r2SCAN run on rutile-type SiO2 finished: V/N = 7.8 Å³/atom [experimental value: volume 7.75 Å³/atom (diffraction)]
TPSS run on C40 VSi2 finished: V/N = 12.5 Å³/atom [experimental value: volume 12.82 Å³/atom (diffraction)]
HSE06 run on HfZr3Se8 (space group P1) finished: calculated direct gap Eg,dir = 1.333 eV
r2SCAN run on CaTiO3 (space group Pm-3m), on the lattice of PbTiO3 finished: average electron effective mass = 0.63 m_e
r2SCAN run on Ag4Cu5Sn2Sb (space group Cm) finished: V/N = 16.5 Å³/atom
PBE run on Sr2AgGaO4 (space group P4/mmm) (remark: doubtful) finished: harmonic mean of the directional hole effective masses = 1.294 m_e
PBE+D3(BJ) run on CuO2 (space group Cmcm), at 10 GPa finished: electronic density of states near the Fermi level (within about 0.2 eV) = 0.869 states/eV per atom
MACE-MPA-0 (machine-learned potential) run on TaW (space group Cmmm), -3% uniaxial strain along [010] finished: V/N = 16.9 Å³/atom
PBE run on TiVC2 (space group R-3m) finished: electronic density of states near the Fermi level (within about 0.2 eV) = 0.407 states/eV per atom, average Fermi velocity = 4.178 10⁵ m/s
TPSS run on Al4Se3S (space group P3m1) (remark: doubtful: it includes the strain energy of another functional's geometry) finished: ΔHf = -0.77 eV/atom
LDA run on Cd2Sn2Se3S (space group I4/mmm), at 1 GPa finished: electronic density of states near the Fermi level (within about 0.2 eV) = 0.195 states/eV per atom
PBE0 run on cubic Lu2O3 finished: calculated bandgap = 6.13 eV [experimental value: band gap 5.8 eV (cubic)]
LDA+U run on NiClI, sheet finished: total magnetic moment per atom = 0.67 μ_B/atom
GW (G₀W₀@PBE) run on Hf2TiO6 (space group P-3m1), on the lattice of Hf2ZrO6 finished: calculated bandgap = 3.15 eV
rSCAN run on SnGeSb2Te5 (space group R3m) (remark: doubtful: it includes the strain energy of another functional's geometry) finished: ΔHf = -0.12 eV/atom
RPBE run on body-centered cubic Au finished: average Fermi velocity = 13.61 10⁵ m/s, c11 = 111.3 GPa, c12 = 120.3 GPa, c44 = 47.52 GPa
WC run on Sr2HfRuO6 (space group I4/m) finished: electronic density of states near the Fermi level (within about 0.2 eV) = 0.264 states/eV per atom, spin polarization ratio near the Fermi energy = -95.75 %, largest single-site spin moment (m_max) = 1.232 μ_B
PBE run on NaLiTaNbO6 (space group C2), -1% biaxial strain in the (100) plane finished: V/N = 13.2 Å³/atom
PBEsol run on K2CoPdF6 (space group P4/mmm), on the lattice of K2CoNiF6 (remark: doubtful: a missing or small moment may come from starting with too little spin, or none) finished: total magnetic moment per atom = 0.25 μ_B/atom
r2SCAN run on Ge7Si (space group P3m1) finished: ΔHf = 0.02 eV/atom
HSE03 run on ScNbO4 (space group P-4m2) finished: calculated direct gap Eg,dir = 3.172 eV [experimental value: ScNbO4 (monoclinic wolframite-type, P2/c): band gap 4.8 eV (powder, UV-vis diffuse reflectance)]
optB88-vdW run on tetragonal ZrO2, +3.6% biaxial strain in the (001) plane, other dimensions held finished: total energy per atom referenced to zero strain = 48.85 meV per atom, mean in-plane stress (negative in compression) = 17.58 GPa
PET-OMAD-S (machine-learned potential) run on CdHgZr2S6 (space group R32), +1.6% biaxial strain in the (0001) plane finished: V/N = 22.1 Å³/atom
LDA run on K2Au3 (space group Immm), +3.6% biaxial strain in the (001) plane finished: V/N = 26.3 Å³/atom [experimental value: unstrained K2Au3 (Immm): volume 27.04 Å³/atom (diffraction)]
PET-OMat-S (machine-learned potential) run on CdSnPBi (space group R3m) finished: Voigt–Reuss–Hill shear modulus = 11.25 GPa, VRH Young's modulus = 30.25 GPa, c11 = 70.84 GPa, c12 = 27.91 GPa, c13 = 15.57 GPa, c33 = 43.68 GPa
PBEsol run on Cs2InYBr6 (space group Fm-3m) finished: lowest optical phonon frequency at Γ (imaginary shown as negative) = -30.71 1/cm
GFN1-xTB (tight binding) run on Si7C4Ge3 (space group Imm2), +3% biaxial strain in the (001) plane, other dimensions held finished: electronic density of states near the Fermi level (within about 0.4 eV) = 0.099 states/eV per atom
PBE run on CoPtNi (space group P3m1) finished: total magnetic moment per atom = 0.90 μ_B/atom
PET-OMat-S (machine-learned potential) run on AlCo6InN2 (space group P4/mmm) finished: Voigt–Reuss–Hill shear modulus = 86.30 GPa, VRH Young's modulus = 224.8 GPa, c11 = 323.8 GPa, c12 = 113.9 GPa, c13 = 123.1 GPa, c33 = 337.6 GPa
PBE run on Fe2CoPd (space group P4/mmm), on the lattice of Fe2CoNi finished: total magnetic moment per atom = 1.90 μ_B/atom
WC run on AuO2 (space group I4_1/amd) (remark: doubtful: it includes the strain energy of another functional's geometry) finished: ΔHf = 0.35 eV/atom
PBE run on CaMgAsI (space group Pmm2) (remark: doubtful) finished: harmonic mean of the directional hole effective masses = 1.942 m_e